Simulation summary

With HSE06 hybrid DFT, we obtain for Nb2TaW6 [C2/m] an E_f of -0.07 eV/atom.

With HSE06 hybrid DFT, we obtain for orthorhombic Fe4Ni2PdPt [Cmmm] (P = 2.5 GPa) a DOS near EF (about ±0.2 eV) of 0.425 states/eV per atom, a spin polarisation in the vicinity of the Fermi level of -55.72 % and a maximum local spin moment of 3.296 Bohr magnetons.

With OFR2, we obtain for cubic HfIr2Mn [Fm-3m] a DOS near EF (about ±0.2 eV) of 0.299 states/eV per atom, a mean magnitude of the group velocity on the Fermi surface of 4.032 10⁵ m/s, a spin polarisation in the vicinity of the Fermi level of 2.88 % and a maximum local spin moment of 3.926 Bohr magnetons.

Calculations on MnCu4ZnGaSn [P4/mmm] with PBEsol+DMFT yield a calculated bandgap of 0.00 eV.

Calculations on monoclinic Pb2S4SnZn [Pm] with DFT (PBEsol) yield an E_onset (α = 10 μm⁻¹) of 1.998 eV, a power reflection coefficient at 589 nm of 36.71 %, a real part of the complex refractive index at 589 nm of 3.952, an optical constant k at λ = 589 nm of 0.674, a real part of the complex refractive index at 193 nm of 1.397 and an optical constant k at λ = 193 nm of 1.834.

With SCAN, we obtain for tetragonal LaNaO6Ti2 [P4/mmm] (remark: doubtful) an electron effective mass m* of 0.66 mₑ.

Calculations on monoclinic C5H10N2O5 [C2/c] with PET-OMAD-S+D3(BJ) (machine-learned potential) yield an atomic volume of 8.4 A^3/atom. Experiment gives C5H10N2O5 (C2/c) a volume of 8.90 Å³/atom (150 K, diffraction).

Calculations on Cs2CaSnO4 [P1] with SevenNet-l3i5 (machine-learned potential) yield an atomic volume of 18.2 A^3/atom.

With vdW-DF-C09, we obtain for monoclinic CrF5Mg [C2/c] a magnetization M of 0.43 Bohr magnetons per atom.

With DFT (PBEsol), we obtain for Cs4Hg2AsSb [Amm2] an E_f of -0.31 eV/atom.

With CHGNet 0.3.0 (machine-learned potential), we obtain for D019 Fe3Ga ((0001) biaxial strain, ε∥ = -3%, ε⊥ = 0) an E_strain of 15.42 meV per atom and a mean biaxial stress (tension positive) of -6.896 GPa.

With r2SCAN meta-GGA, we obtain for trigonal Li14N6O3P2 [P-3] a lattice parameter a of 5.622 Å, a unit-cell edge length c of 7.951 Å, a ρ of 2.221 g/cm3, a nearest-neighbor distance averaged over all atoms of 1.851 Å, a distance from oxygen to the closest atom in its first coordination shell of 1.751 Å and a maximum first-shell bond length around oxygen of 1.998 Å. Measurements on it find a = 5.688, c = 8.085 Å (powder X-ray diffraction).